First-principles data

TaRhGe (#62) by r2SCAN -> average interband dielectric loss factor ε″ over the 800–2500 nm band 37
defect chalcopyrite CdGa₂S₄ by r2SCAN+SOC -> r2SCAN band gap with spin-orbit coupling 2.70 eV [observed: band gap 3.44 eV]
BaNiRhAs₂ (#119) by r2SCAN -> n(As 4s) per atom summed over filled states 1.7, As 4s-band center vs. E_F (occupied states) -11.73 eV, n(As 4p) per atom summed over filled states 4.0, As 4p-band center vs. E_F (occupied states) -3.90 eV
V₄CuGaC₂ (#187) by r2SCAN -> free-carrier plasma frequency 2.99 eV, RMS Fermi velocity 2.56 ×10⁵ m/s, interconnect figure of merit ρλ 15.1 ×10⁻¹⁶ Ω m², min. plasma freq. 1.91 eV, maximum Drude plasma frequency 3.40 eV, resistivity scaling figure of merit ρλ for the best axis 11.4 ×10⁻¹⁶ Ω m²
CaMnOSe (#36) by r2SCAN+SOC -> MAE per unit volume 0.10 MJ/m³, magnetocrystalline anisotropy energy 0.051 meV per magnetic atom
PdCu₃Zn₄ (#123) by r2SCAN -> reflection dip wavelength λ_dip 440 nm, R at the reflectance dip 27 %
MgCo₆Zn₆ (#71) by r2SCAN -> free-carrier plasma frequency 5.07 eV, RMS Fermi velocity 5.80 ×10⁵ m/s, interconnect figure of merit ρλ 14.4 ×10⁻¹⁶ Ω m², min. plasma freq. 4.39 eV, maximum Drude plasma frequency 6.05 eV, resistivity scaling figure of merit ρλ for the best axis 13.5 ×10⁻¹⁶ Ω m²
TiCr2Mn3 (P4/mmm) by r2SCAN -> n(Ti 3d) per atom summed over filled states 3.0, Ti 3d-band center vs. E_F (occupied states) -1.70 eV, n(Cr 3d) per atom summed over filled states 5.1, Cr 3d-band center vs. E_F (occupied states) -2.77 eV, n(Mn 3d) per atom summed over filled states 5.6, Mn 3d-band center vs. E_F (occupied states) -3.06 eV
ScTiAl₆ (#187) by r2SCAN -> average interband dielectric loss factor ε″ over the 800–2500 nm band 40
KAuPTe3 (C2/m) by r2SCAN+rVV10 -> formation energy -0.32 eV/atom
ScRu₃Al₂ (#65) by r2SCAN -> size of the Al NMR quadrupolar coupling C_Q 1.90 MHz, max. NQR freq. (Al) 0.525 MHz
Mg17Al11Ge (Cm) by r2SCAN -> d_NN(Al–Ge) 2.66 angstrom, Al–Al nearest-neighbor distance 2.67 angstrom, d_NN(Mg–Ge) 2.84 angstrom, d_NN(Mg–Al) 2.87 angstrom, Mg–Mg nearest-neighbor distance 3.02 angstrom
PtAu(SO₄)₂ (#12) by r2SCAN -> AFM ordering temperature (T_N) 22 K, mean-field ordering temperature 38 K, paramagnetic Curie temperature θ_p -45 K, width of the magnon spectrum 22 meV, maximum magnon velocity 14 km s⁻¹, minimum spin-wave velocity 4.8 km s⁻¹
Y₂IrPdC (#123) by r2SCAN -> formation energy -0.75 eV/atom
BaSrIn₂ (#123) by r2SCAN -> imaginary dielectric function ε_2 (interband only) at 3 eV 5.7, imaginary dielectric function ε_2 (interband only) at 5 eV 3.6
BaFe2O4 (Cmc21) by HSE06 -> calculated minimum direct band gap 4.65 eV